Simulation summary

PBEsol run on BAlN2 (Pmc21, No. 26) finished: cell volume per atom = 8.0 Å³ per atom
PET-OMAD-S (machine-learned potential) run on SrPd2P2 (Fmmm, No. 69) finished: cell volume per atom = 17.2 Å³ per atom [experiment: SrPd2P2 (I4/mmm): volume = 17.48 Å³/atom (diffraction)]
r2SCAN run on zinc-blende GaSb (F-43m), at 0.5 GPa finished: cell volume per atom = 28.4 Å³ per atom
PBEsol run on Ti2ScN (P63/mmc, No. 194) finished: cell volume per atom = 14.6 Å³ per atom
WC run on ZnTe finished: cell volume per atom = 28.8 Å³ per atom [experiment: volume = 28.22 Å³/atom (diffraction)]
PBE+D2 run on MgO (Fm-3m), at 3 GPa finished: cell volume per atom = 9.1 Å³ per atom [experiment: MgO (Fm-3m) at ambient pressure: volume = 9.34 Å³/atom (300 K, diffraction)]
Stillinger-Weber (force field) run on ordered ZnS0.5Te0.5 (P-4m2, No. 115) finished: cell volume per atom = 24.2 Å³ per atom
PBEsol run on K2NiF6 (Fm-3m) finished: cell volume per atom = 14.6 Å³ per atom